DFT results

the aqueous oxidation of the Si-Si bond of SiHF2-SiH3 (a cluster model of silicon) by H2O2, 3 further explicit waters, etchant at 1 mol/L, multistep oxidation by LC-ωPBE-D3(BJ)/SMD//B3LYP-D4 (remark: this method missed its lab check; the change with temperature is unreliable) -> common logarithm of the transition-state theory (TST) rate per bond per second in 1 molar etchant at 80 °C 0.1
(0001)-oriented α-Al₂O₃ with its surface hydroxylated to 15.3 bridging OH per nm², Al atom (bonded to C and 2 Cl, and to O of the surface) of intact adsorbed AlMeCl2, θ = 0.73 nm⁻² by r2SCAN+rVV10 -> length of the Al–C bond 1.95 Å, shortest Al-Cl bond distance 2.17 Å, maximum Al–Cl bond length 2.19 Å, r(Al_ads–O_surf) 1.85 Å, height above the topmost non-hydrogen atom of the adsorbate-free surface 2.1 Å
cyclo[CH(SiH)CHCHCHCH]* on Si-terminated NiSi₂(111) by optB88-vdW//rev-vdW-DF2 (remark: the same calculation in rev-vdW-DF2 missed its lab check) -> energy of formation from SiH₄(g), CH₄(g) and H₂(g) 4.84 eV
beta-SiC, Al_C, defect charge +1, spin moment 2 μB, phonon-electron scattering not included by HSE06 (partly with r2SCAN force constants) + T-matrix and Boltzmann transport (remark: the same calculation in r2SCAN missed its lab check on dopants that give free carriers; the defect's scattering is probably a little low; leaves out scattering by the defect's spin or reorientation; may not be converged in the phonon mesh; rough, as it's largely extrapolated to long waves; rough, as its electronic state depends on the k-points) -> κL at 300 K with 1 × 10²¹ defects/cm³ 74.2 W/(m·K)
gas-phase dissociative ionization e⁻ + Ru(allyl)2(CO) → Ru(allyl)2⁺ + CO + 2 e⁻ by ωB97M-V//ωB97X-D3(BJ) (remark: not checked against measurements; far from the other functionals) -> thermochemical threshold at 0 K 8.17 eV
ZnInGaO₄ [R3m], Kᵢ, atoms exchanged with reservoirs of the pure elements by HSE06 (remark: a lower state may be missing; not checked against measurements) -> defect formation energy at mid-gap 2.17 eV, equilibrium charge state for a mid-gap Fermi level 1 e, formation energy at the VBM for charge state +1 0.66 eV
amorphous multicomponent oxide with In, Ga and Zn cations in a mole ratio of 1:2:1, Zn atom (bonded to 5 O; to 4 O without the defect; 3.90 Å from the defect) at an O vacancy holding one H (charge -1; as H on metal; the missing O was bonded to 1 In, 2 Ga and 1 Zn; nearest metals Zn at 1.8 Å, In at 2.2 Å, Ga at 2.4 Å, Ga at 3.1 Å and Zn at 3.4 Å) by LAK on r2SCAN geometries (remark: such values missed their lab check; a learned potential made the glass; it may ionize in a larger cell; metals trap two of the electrons, and in HSE06 such forms are almost never as stable as charge +1) -> ⁶⁷Zn quadrupole coupling C_Q (eQV_zz/h) 22.2 MHz
gaseous SbH2(OSiMe3) by PBE0-D3(BJ) -> R(Sb-H), central atom-ligand 1.724 Å, R(Sb-O), central atom-ligand 1.952 Å, intrinsic atomic orbital partial charge on the central antimony 0.74 e, atoms-in-molecules (AIM) charge of the central Sb atom 1.34 e
InMe3 adsorbed on β-Si3N4(0001) with 6.0 F and 6.0 NH per nm², molecularly adsorbed at 0.67 per nm² by rev-vdW-DF2//r2SCAN+rVV10 (remark: not checked against measurements) -> Ead (negative values indicate attraction to the surface) -0.45 eV
H₂O/RhAl(110) with mixed Al/Rh termination by optB88-vdW//rev-vdW-DF2 (remark: the same calculation in rev-vdW-DF2 missed its lab check on binding energies) -> adsorption Gibbs free energy ΔG_ads(T, p) at T = 200 °C and p = 10 Pa, harmonic approximation 0.53 eV, adsorption Gibbs free energy ΔG_ads(T, p) at T = 300 °C and p = 10 Pa, harmonic approximation 0.74 eV, adsorption Gibbs free energy ΔG_ads(T, p) at T = 400 °C and p = 10 Pa, harmonic approximation 0.95 eV
Pt₂CdZn [P4/mmm] by RPBE -> lattice parameter a 2.977 Å, c 7.422 Å [measured: a = 2.9, c = 7.24 Å (diffraction)]
clean MgO(100), Cl atom (bonded to B, and to Mg of the surface; one of 3 alike) of intact adsorbed BCl3, θ = 0.71 nm⁻² by PBEsol ΔSCF on r2SCAN+rVV10 geometries (remark: not checked against measurements; a bond of the surface opens) -> Cl 2p3/2 core-level shift with respect to B-bound Cl in gaseous BCl₃ -3.05 eV
α-quartz SiO₂, (Ga_Si–P_Si) defect complex, charge -1, spin 1/2, about C1 symmetry, nucleus: Ga with 4 O at 1.79 to 1.83 Å, part of the defect, 3.14 Å from the atom with the most spin by PBEsol on HSE06 geometries (remark: this charge is never the stable one; the isotropic part lacks core polarization) -> ⁶⁹Ga isotropic hyperfine coupling -2.23 MHz, dipolar hyperfine coupling T(⁶⁹Ga) (A∥ = A_iso + 2T) 0.28 MHz
gaseous TeI3, name: tellurium triiodide by binary-encounter-Bethe (BEB) theory on Hartree-Fock orbitals with an ωB97M-V threshold (remark: not checked against measurements) -> total ionization cross section at an incident electron energy of 10 eV 0.436 Å², total ionization cross section at an incident electron energy of 12 eV 2.53 Å², total ionization cross section at an incident electron energy of 15 eV 6.56 Å², total ionization cross section at an incident electron energy of 20 eV 11.9 Å², total ionization cross section at an incident electron energy of 30 eV 17.5 Å², total ionization cross section at an incident electron energy of 50 eV 20.4 Å²
the gas-phase dissociative electron attachment e⁻ + VO(OiPr) → V(OiPr) + O⁻ by B2GP-PLYP-D3(BJ)//ωB97X-D3(BJ) (remark: not checked against measurements) -> thermochemical threshold at 0 K 5.31 eV
outward diffusion of B at the ferromagnetic Co(0001) surface, absorbed B (up to 2.15 Å deep) to adsorbed, each in its lowest-energy site, 2.1 atoms/nm² by RPBE on rescaled rev-vdW-DF2 geometries (remark: not checked against measurements) -> overall activation barrier Ea (not ZPE-corrected) 1.45 eV
gaseous SiF3(OMe), name: trifluoro(methoxy)silane by ωB97M-V//ωB97X-D3(BJ) -> weight of O-centered 2p orbitals in the vertical-ionization hole orbital 67 %, weight of H-centered 1s orbitals in the vertical-ionization hole orbital 15 %, weight of C-centered 2p orbitals in the vertical-ionization hole orbital 10 %, weight of F-centered 2p orbitals in the vertical-ionization hole orbital 5 %, root-mean-square radius of the orbital emptied on vertical ionisation 1.4 Å
Mo₃Si(110) slab with one O atom substituted at the Mo site 1.5 Å below its Si-terminated surface, O shifts off the site during geometry optimization by rev-vdW-DF2 (remark: metastable, as the impurity lies lower away from the site) -> O height above the topmost atoms of the clean surface -0.06 Å, distance of O from the ideal lattice position 1.84 Å, d_min(O–Si) 1.74 Å, d_min(O–Mo) 2.02 Å, Bader charge of the oxygen atom -1.33 e, maximum atomic displacement d_max in the host 0.37 Å
polar orthorhombic (Pca21) HfO2, (111) film at +2% biaxial strain, uniform polarization reversal with the polar and spacer layers swapping roles by r²SCAN (remark: the same calculation in r2SCAN+rVV10 missed its lab check; real films switch at far lower fields) -> intrinsic coercive field from the maximum slope of the switching path, forward 11.0 MV/cm, ideal coercive field from the steepest point of the switching energy profile, backward 11.0 MV/cm
Mo(111)/w-Al₀.₈₆Sc₀.₁₄N(0001)/Mo(111) capacitor in short circuit, 8 cation planes thick, ordered alloy with zigzag chains of the rarer cation, bcc Mo strained to fit the film, abrupt single-domain model, at the interface that the polarization points away from by r2SCAN+rVV10 (remark: not checked against measurements; the electrode is strained by up to 5.8%) -> areal density of Sc(film)–Mo(electrode) contacts 6.6 per nm², shortest distance from a film scandium atom to an electrode molybdenum atom 3.00 Å, avg. contact length, film Sc to electrode Mo 3.35 Å
1.85 at.% Ga-substituted Si (Fd-3m, impurity density 9.2×10²⁰ cm⁻³), neutral dopants arranged periodically, fixed undoped r2SCAN cell, without spin-orbit interaction by r²SCAN (remark: not checked against measurements) -> host-core-aligned shift of the valence band maximum (VBM) with doping 0.172 eV, spectral weight retained by the valence band edge 90 %, Ga character of the VBM 8.0 %, dopant-induced CB edge shift (host-core reference) 0.068 eV, remaining spectral weight at the bottom of the conduction band 99 %, Ga character of the CBM 1.6 %
wurtzite Al0.83Sc0.17N with Y on 16.7% of the cation sites, stress-free, one quasi-random Al32Sc8Y8N48 cell, single domain by HSE06 (remark: the same calculation in r2SCAN+rVV10 missed its lab check) -> piezoelectric strain constant d33 18.5 pm/V, piezoelectric strain constant d31 -7.2 pm/V, piezoelectric strain constant d15 -3.6 pm/V, clamped-film piezoelectric coefficient d33,f along c 10.27 pm/V
Rh2Si-terminated MnP-type RhSi(101) / 7 atomic planes of N-terminated rock-salt TiN(111) / Rh2Si-terminated MnP-type RhSi(101) junction, films in order from the bottom, supercell of 4/14/4 surface cells, strained ≤ 3.8% to match, close-packed rows of each film at 8° then 8° to those of the film below, no misorientation between the two leads by r²SCAN (remark: an idealized interface; a lower structure may exist) -> layer spacing where the lower RhSi slab meets TiN 1.82 Å, nearest-neighbor Si-N distance (shortest) across the lower TiN/RhSi interface 1.73 Å, nearest-neighbor Si-Ti distance (shortest) across the lower TiN/RhSi interface 2.73 Å, nearest-neighbor Rh-N distance (shortest) across the lower TiN/RhSi interface 1.97 Å, nearest-neighbor Rh-Ti distance (shortest) across the lower TiN/RhSi interface 2.90 Å
gaseous Ru(MeCp)2, name: bis(methylcyclopentadienyl)ruthenium by ωB97M-V//ωB97X-D3(BJ) (remark: not checked against measurements) -> adiabatic ionization energy 6.92 eV